GW (G0W0@PBE) gives rutile GeO$_{2}$ in P4$_{2}$/mnm a theoretical bandgap of 3.6 eV. Experimentally, GeO2 (P42/mnm) has a band gap of 4.68 eV (rutile).
HSE06@PBE predicts that cristobalite-type BPO$_{4}$ (+0.5% equibiaxial strain in (001)) has a theoretical bandgap of 9.5 eV.
PBEsol predicts that pyrite FeS$_{2}$ has a theoretical bandgap of 0.3 eV.
PBE gives B1 MgSe a theoretical bandgap of 1.8 eV. As measured, MgSe (zincblende, F-43m) has a band gap of 4.0 eV.
HSE06@PBE predicts that B3 BeSe has a theoretical bandgap of 3.4 eV. When BeSe (F-43m) is measured, the band gap is 4.2 eV.
PBEsol predicts that SiSe$_{2}$ in P4$_{1}$2$_{1}$2 has a theoretical bandgap of 1.3 eV. Measurements on SiSe2 (phase not stated) find a band gap of 2.4 eV.
AM05 predicts that B2 ScCd in Pm-3m has a theoretical bandgap of 0.0 eV.
PBEsol predicts that zircon LuVO$_{4}$ (P = 6 GPa) has a theoretical bandgap of 2.9 eV. In experiments on LuVO4 (I41/amd) at ambient pressure, the band gap is 3.79 eV (normal-incidence reflectance maximum).
AM05 gives CuAu-ordered In$_{0.5}$Ga$_{0.5}$P in P-4m2 (+2% equibiaxial strain in (001)) a theoretical bandgap of 0.9 eV. Experiment gives unstrained In0.5Ga0.5P (alloy, F-43m) a band gap of 1.9 eV (298 K, direct, random alloy (disordered Ga/In)).
GW (G0W0@LDA) gives α-MgH$_{2}$ a theoretical bandgap of 5.4 eV.
PBEsol predicts that B1 LiCl has a theoretical bandgap of 6.4 eV. As measured, it has a band gap of 9.5 eV (rock-salt, approximate).
GW (G0W0@PBE) predicts that rock-salt CsBr has a theoretical bandgap of 7.0 eV. Measurements on CsBr (Pm-3m) find a band gap of 7.3 eV.